Computed values

HSE06 predicts that K2CeO3 (space group C2/m, monoclinic) has a computed minimum direct band gap of 4.21 eV and a computed band gap with SOC of 4.13 eV.

HSE06 predicts that FeTi3Sn2(PO4)6 (space group P1) has a computed minimum direct band gap of 1.65 eV and a computed band gap with SOC of 1.65 eV.

HSE06 gives Sr3Y2PuN6 (space group C2/m, monoclinic) a computed minimum direct band gap of 1.60 eV.

HSE06 predicts that ordered Sn0.5Ge0.5Te (space group R-3m, rhombohedral) has a computed minimum direct band gap of 0.46 eV, a computed band gap with SOC of 0.18 eV and a computed direct band gap with SOC of 0.23 eV.

HSE06 gives Cs2MnSnCl6 (space group Fm-3m, cubic) a computed minimum direct band gap of 3.48 eV and a computed band gap with SOC of 3.34 eV.

HSE06 predicts that SrAl2As2 (space group P2/m, monoclinic) has a computed minimum direct band gap of 1.28 eV and a computed band gap with SOC of 1.03 eV.

HSE06 predicts that C12H10CdN6O3 (space group P-1, triclinic) has a computed minimum direct band gap of 4.12 eV and a computed band gap with SOC of 4.03 eV.

HSE06 gives ZrSnSi2O7 (space group C2, monoclinic) a computed minimum direct band gap of 4.22 eV, a computed band gap with SOC of 4.19 eV and a computed direct band gap with SOC of 4.19 eV.

HSE06 predicts that Na4SrSb2 (space group R-3m, rhombohedral) has a computed minimum direct band gap of 1.35 eV, a computed band gap with SOC of 1.20 eV and a computed direct band gap with SOC of 1.20 eV.

r²SCAN predicts that LuAgSe2 (space group P-3m1, trigonal) has a computed minimum direct band gap of 2.03 eV.

HSE06 gives Sr4Hf3O10 (space group I4/mmm, tetragonal) a computed minimum direct band gap of 5.52 eV, a computed band gap with SOC of 5.27 eV and a computed direct band gap with SOC of 5.43 eV.

HSE06 predicts that RbAgSn2Br6 (space group R3, rhombohedral) has a computed minimum direct band gap of 2.66 eV, a computed band gap with SOC of 2.37 eV and a computed direct band gap with SOC of 2.45 eV.

HSE06 predicts that nickelous sulfate (space group Pnma, orthorhombic) has a computed minimum direct band gap of 5.17 eV.

When CdS (P63mc) is measured, the band gap is 2.42 eV. r²SCAN+rVV10 predicts that cadmium monosulfide (space group I4/m, tetragonal) has a computed minimum direct band gap of 1.69 eV.

HSE06 predicts that SnSb2Te4 (space group Cmcm, orthorhombic) has a computed minimum direct band gap of 0.47 eV and a computed band gap with SOC of 0.00 eV.

r²SCAN predicts that Rb2CeNpO6 (space group Fm-3m, cubic) has a computed minimum direct band gap of 1.58 eV and a computed band gap with SOC of 1.36 eV.

HSE06 predicts that CaTaNb2O8 (space group Cmmm, orthorhombic) has a computed minimum direct band gap of 0.68 eV.

HSE06 predicts that MnO(PO4) (space group C2/c, monoclinic) has a computed minimum direct band gap of 2.23 eV.

HSE06 gives Ba4AgAuO6 (space group Cmcm, orthorhombic) a computed minimum direct band gap of 3.16 eV, a computed band gap with SOC of 3.09 eV and a computed direct band gap with SOC of 3.17 eV.

HSE06 gives AgAm5S8 (space group I-4, tetragonal) a computed minimum direct band gap of 1.23 eV.

HSE06 predicts that Tl2SI6 (space group Fm-3m, cubic) has a computed minimum direct band gap of 1.15 eV, a computed band gap with SOC of 0.52 eV and a computed direct band gap with SOC of 0.92 eV.

In the lab, Cu3AsS3 (I-43m) shows a band gap of 1.0 eV (approximate). HSE06 predicts that Cu3AsS3 (space group C2/c, monoclinic) has a computed minimum direct band gap of 2.11 eV and a computed band gap with SOC of 1.80 eV.

r²SCAN predicts that Ba3CeRe2N8 (space group P-3m1, trigonal) has a computed minimum direct band gap of 1.49 eV and a computed band gap with SOC of 1.36 eV.

HSE06 gives Rb2Sb4S7 (space group P-1) a computed minimum direct band gap of 2.77 eV, a computed band gap with SOC of 2.71 eV and a computed direct band gap with SOC of 2.71 eV.